Formula, Symmetry, System, Functional, Remark, Result, observed
Ag₂MgC₂O₆, R3̄, -, PW91, doubtful: it includes the strain energy of another functional's geometry, formation energy -1.3 eV per atom, -
In₃Ga₄Sb₇, R3m, -, PET-OMAD-S (machine-learned potential), -, bulk modulus 44 GPa, -
chalcopyrite BeSnAs₂, I4̄2d, "+1% strain along [110], no Poisson relaxation", GGA-PBEsol, -, mean distance to the nearest neighbour 2.351 Å; shortest distance from As to its first shell of neighbours 2.261 Å; longest distance from As to its first shell of neighbours 2.269 Å, -
wurtzite CdSe, -, -, GGA-PBEsol, -, bulk modulus 53 GPa, bulk modulus = 53 GPa (wurtzite)
CdZnO₂, P6̄m2, -, GGA-PBE, -, formation energy -1.1 eV per atom, -
InN, F4̄3m, -, LDA, -, Vickers hardness (empirical estimate) 8.460 GPa; longitudinal speed of sound in a polycrystal 5.579 km/s; transverse speed of sound in a polycrystal 2.802 km/s; elastic Debye temperature 379.4 K, "InN (P63mc): Debye temperature = 674 K (300 K); InN (wurtzite, P63mc): Knoop hardness = 1140 kgf/mm²"
LiAlPI, P63mc, -2% biaxial strain in the (0001) plane, GGA-PBEsol, -, lattice constant a 4.166 Å; lattice constant c 13.27 Å; density 3.193 g/cm³; mean distance to the nearest neighbour 2.404 Å; shortest distance from Li to its first shell of neighbours 2.410 Å; longest distance from Li to its first shell of neighbours 2.410 Å, -
Al₂PAs, Pmn2₁, "(001) biaxial strain, ε_∥ = +1.6%, ε_⊥ = 0", HSE06, -, calculated band gap 2.3 eV, -